NiAs-type PtSn was studied in PBEsol, where its cell volume per atom equals 20.2 Å^3/atom. When it is measured, the volume is 19.91 Å³/atom (diffraction).
Within PBE, an isolated sheet of ZnBi$_{2}$Te$_{4}$ (biaxial strain ε$_{∥}$ = +3.6%) is found to have an E$_{vac}$ − E$_{VBM}$ of 5.34 eV.
Within PBE, α-MnSO$_{4}$ is found to have a hole effective mass m$_{h}$* harmonically averaged over directions of 1.268 m_0 and a maximum site-projected spin moment of 4.544 μ_B. Experimentally, it has an ordered moment of 4.8 μB (for Mn, 4.2 K, neutron powder diffraction).
Within PBEsol, hexagonal MnSe (P6$_{3}$/mmc, hexagonal) (under biaxial strain of +1.2% in the (11$\bar{2}$0) plane) (remark: not the ground state) is found to have a calculated energy band gap of 0.00 eV. Measurements on unstrained MnSe (NaCl type, Fm-3m) find a band gap of 2.5 eV.
Within PET-OMAD-S (machine-learned potential), orthorhombic Ag$_{3}$Pb$_{3}$AuSb (Pmm2, orthorhombic) (remark: without LO-TO splitting) is found to have an ω$_{max}$(Γ) of 128 cm⁻¹.
tetragonal Sr₂RuSnO₆ (P4/mmm) (P = 5 GPa) was studied in HSE06, where its maximum site-projected spin moment equals 1.472 μ_B.
rhombohedral PdCoSi$_{4}$ (R$\bar{3}$m, rhombohedral) (pressurized to 16 GPa) was studied in PBEsol, where its lattice constant a equals 3.757 Å, its cell parameter along the c axis equals 38.11 Å, its mass density equals 5.939 g cm⁻³, its average nearest-neighbor distance ⟨d$_{NN}$⟩ equals 2.265 Å and its mean distance between the palladium site and the 8 closest atoms equals 2.400 Å.
LaYO3 (Cm) (+2% biaxial strain in the (001) plane) was studied in PET-OMat-S (machine-learned potential), where its strain energy E$_{s}$ equals 8.381 meV/atom and its mean biaxial stress (tension positive) equals 4.222 GPa.
Within PBEsol, marcasite-type RuAs$_{2}$ (-1.5% axial strain in the [010] direction) (remark: without LO-TO splitting) is found to have an ω$_{max}$(Γ) of 313 cm⁻¹.
Within PET-MAD-S 1.6+D3(BJ) (machine-learned potential), hexagonal K$_{5}$LiS$_{3}$ (P$\bar{6}$2m, hexagonal) is found to have a lowest optical phonon frequency at Γ (imaginary shown as negative) of -81.46 cm⁻¹.
rhombohedral BaTiO$_{3}$ (+3% equibiaxial strain in (0001), other strain components zero) was studied in PBE, where its strain energy E$_{s}$ equals 18.22 meV/atom and its mean biaxial stress (tension positive) equals 6.859 GPa.
Within AM05, low quartz (SiO$_{2}$) (uniaxial ε_[0001] = +2%, ε$_{⊥}$ = 0) is found to have a calculated energy band gap of 5.75 eV. In the lab, unstrained SiO2 (quartz, P3121) shows a band gap of 9.0 eV (approximate).
monoclinic GeSiCSn (Cm, monoclinic) (+1.5% equibiaxial strain in (001), other strain components zero) was studied in r2SCAN, where its N(E) within ~0.2 eV of E$_{F}$ equals 0.257 states/eV per atom, its strain energy E$_{s}$ equals 4.017 meV/atom and its mean biaxial stress (tension positive) equals 2.508 GPa.
Lu2Fe2CoSi5 (Ibam) was studied in PBE, where its formation energy from the elements equals -0.70 eV/atom.
Within PET-OMAD-S (machine-learned potential), orthorhombic HfZrTi$_{2}$N$_{4}$ (Cmmm, orthorhombic) is found to have a G$_{Hill}$ of 151.4 GPa, a Hill Young's modulus E$_{H}$ of 381.6 GPa, a Voigt-Reuss-Hill Poisson ratio ν$_{VRH}$ of 0.260, a longitudinal wave speed c$_{L}$ in a polycrystal of 7.501 km/s, a polycrystalline shear wave velocity of 4.273 km/s and a Θ$_{D}$ (elastic) of 644.8 K.
monoclinic Zn$_{5}$Ge$_{3}$O$_{8}$ (Cm, monoclinic) was studied in r2SCAN, where its N(E) within ~0.4 eV of E$_{F}$ equals 0.056 states/eV per atom.